crystal	symmetry	case	experiment	theory	EA [eV]
monoclinic TiSn<sub>3</sub>S<sub>7</sub>Se	Cm, no. 8	sheet, 1 layer	-	DFT-LDA	6.2
RbCl	Pm-3m	(110) surface, 16.5 Å film	RbCl (Fm-3m): electron affinity = 0.5 eV (film, photoelectric yield with synchrotron radiation)	PBEsol+D3	0.4
CdHgS<sub>2</sub>	-	(11-20) film, about 8 Å thick ({110} on the underlying cubic axes), with Se for the outermost S	-	RPBE+D3	4.4
orthorhombic Si<sub>3</sub>CSn<sub>2</sub>	Imm2, no. 44	(1 0 0)-oriented surface, 11.2 Å film	-	r2SCAN meta-GGA	4.6
stishovite (SiO2)	P42/mnm	(100) surface, 6.4 Å film	SiO2 (amorphous): electron affinity = 0.9 eV (298 K)	DFT (PBEsol)	4.2
trigonal Ge<sub>2</sub>Sb<sub>2</sub>S<sub>5</sub>	P-3m1, no. 164	sheet, 2 layers	-	DFT-LDA	5.1
tetragonal SrMoO<sub>4</sub>	-	(0 0 1)-oriented surface, 6.1 Å film	-	HSE06@PBE	2.7
tetragonal NaZnSb	P4/nmm, no. 129	(1 0 0)-oriented surface, 8.8 Å film	-	DFT-LDA	3.1
altaite (PbTe)	-	(0 0 1)-oriented surface, 19.3 Å film	PbTe (cubic, Fm-3m): electron affinity = 4.6 eV (298 K)	WC	3.8
monoclinic Bi<sub>4</sub>SSe<sub>3</sub>Te<sub>2</sub>	C2/m, no. 12	sheet, 1 layer	-	PBE+D3(BJ)	4.7
α-Sn	Fd-3m	(110) surface, 9.4 Å film, hydrogen-capped	-	WC	4.0
Ge5Si	Imm2	(010) surface, 18.0 Å film, hydrogen-capped	-	DFT (PBEsol)	3.8